Calculated properties

| compound | space group | case | measured | theory | speed of sound (shear waves, polycrystal) [km/s] | Debye temperature from elastic constants [K] |
|---|---|---|---|---|---|---|
| ordered Na0.25Li1.75Se | P-43m, No. 215 | - | - | PET-OMat-S (machine-learned potential) | 2.775 | 341.4 |
| ordered Mo3Si0.5Ge0.5 | Pm-3, No. 200 | - | - | PET-OMAD-S (machine-learned potential) | 3.655 | 496.1 |
| HfV2B6 | R-3m, No. 166 | - | - | PET-OMAD-S (machine-learned potential) | 5.421 | 871.5 |
| SrCaTe2 | P4/mmm | - | - | LDA | 2.269 | 234.6 |
| ordered Sr0.75Ca0.25O | Pm-3m, No. 221 | - | - | PET-OMAD-S (machine-learned potential) | 3.595 | 469.9 |
| BaSn | Cmcm, No. 63 | - | - | PBEsol | 1.714 | 169.0 |
| ordered Cd0.75Hg0.25Se | P-43m, No. 215 | - | - | LDA | 1.559 | 173.4 |
| K4H3Cl | Pm-3m, No. 221 | - | - | PBEsol | 2.595 | 291.9 |
| CdHgTe2 | P-4m2 | - | - | PET-OMAD-S (machine-learned potential) | 1.276 | 131.7 |
| RbKTe | F-43m, No. 216 | - | - | PET-OMAD-S (machine-learned potential) | 1.445 | 132.6 |
| ScTiRu2 | P4/mmm, No. 123 | - | - | PBEsol | 3.320 | 448.4 |
| ordered Al0.5Ga0.5P | R3m, No. 160 | - | - | PBEsol | 3.891 | 472.2 |
| B2NP | P3m1, No. 156 | - | - | GFN1-xTB (tight binding) | 7.519 | 1187 |
| ordered CdTe0.25Se0.75 | P-43m, No. 215 | - | - | PBEsol | 1.606 | 174.0 |
| LaVBN | P4/nmm, No. 129 | - | - | PBEsol | 3.235 | 449.1 |
| InI | Cmcm | at 1 GPa | - | PBEsol | 1.467 | 151.6 |
| Sr6SnPbO2 | Fm-3m, No. 225 | - | - | PET-OMAD-S (machine-learned potential) | 2.561 | 281.7 |
| InAl2P2N | I-4m2, No. 119 | - | - | PBEsol | 3.387 | 432.9 |
| VAlN2 | P-4m2 | - | - | PBEsol | 3.877 | 586.6 |
| Cu2InGaTe4 | I-4 | - | - | PBEsol | 1.965 | 214.9 |
| AgPd3 | Pm-3m | - | - | PBEsol | 2.204 | 299.5 |
| Cd3HgS4 | P-43m | - | - | PET-OMAD-S (machine-learned potential) | 1.722 | 198.1 |
| Ru4Al3Si | Im-3m, No. 229 | - | - | PET-OMAD-S (machine-learned potential) | 3.658 | 518.3 |
| IrPt | P4/mmm, No. 123 | - | - | PET-OMAD-S (machine-learned potential) | 2.546 | 346.6 |
| InGaAlN3 | P3m1 | -0.8% biaxial strain in the (0001) plane | - | PBEsol | 3.781 | 546.0 |
| ordered Cs0.25Rb0.75H | Pm-3m, No. 221 | - | - | PET-OMAD-S (machine-learned potential) | 1.645 | 178.1 |
| AlBAs2 | R3m | - | - | PBEsol | 3.724 | 467.1 |
| CoRh2Al3 | P-3m1, No. 164 | - | - | PBEsol | 3.792 | 540.6 |
| Ba3MgS4 | Pm-3m, No. 221 | - | - | PBEsol | 2.600 | 280.0 |
| ordered K0.25Li0.75Br | Pm-3m, No. 221 | - | - | PBE | 1.977 | 219.4 |
| zinc-blende GaSb | F-43m | +1.5% biaxial strain in the (110) plane | GaSb (F-43m): Debye temperature = 269 K (from the low-temperature elastic constants, on a single crystal); unstrained GaSb (F-43m): transverse speed of sound = 2.52 km/s | PBEsol | 2.369 | 254.1 |
| Al2Mo | P4/mmm, No. 123 | - | - | PBEsol | 3.588 | 448.8 |